Simulation summary

GGA-PBEsol run on Zn2HfSnO6 (P21/c, #14) finished: V/N = 11 Å3/atom
optB88-vdW run on GaTe (R3m, #160) finished: V/N = 32 Å3/atom; vs experiment: GaTe (C2/m): volume 29.94 Å³/atom (diffraction)
GGA-PBE run on Rb4PbCl6 (R-3c, #167) finished: V/N = 36 Å3/atom
PET-OMAD-S (machine-learned potential) run on Cs2Au2Br3Cl3 (Fmm2, #42) finished: V/N = 31 Å3/atom
LDA run on NbNiSi (F-43m) finished: V/N = 14 Å3/atom
r²SCAN run on rhombohedral ScF3 (R-3c, #167) finished: V/N = 16 Å3/atom; vs experiment: ScF3 (Pm-3m): volume 16.15 Å³/atom (300 K, diffraction)
rigid-ion Morse (force field) run on Ruddlesden-Popper Sr2TiO4 (I4/mmm) finished: V/N = 14 Å3/atom; vs experiment: volume 13.58 Å³/atom (diffraction)
PBE+D3(BJ) run on TeSe5 (P1) finished: V/N = 26 Å3/atom
MACE-MPA-0+D3(BJ) (machine-learned potential) run on beta-GaSe finished: V/N = 25 Å3/atom; vs experiment: volume 24.13 Å³/atom (diffraction)
SevenNet-0 (machine-learned potential) run on PtAu (R-3m, #166) finished: V/N = 17 Å3/atom
rSCAN run on cubic diamond (C) finished: V/N = 6 Å3/atom; vs experiment: volume 5.67 Å³/atom (303 K, diffraction)
GGA-PBE run on YScAl2O6 (R32, #155) finished: V/N = 10 Å3/atom
GGA-PBEsol run on InAl2GaO6 (R3, #146) finished: V/N = 10 Å3/atom
RPBE run on SnGe (Pmma, #51) finished: V/N = 32 Å3/atom
MEAM (force field) run on CoAl7 (P2/m, #10) finished: V/N = 15 Å3/atom
PET-MAD-S 1.6 (machine-learned potential) run on Zn3PbSn2As3P3 (Pmm2, #25) finished: V/N = 24 Å3/atom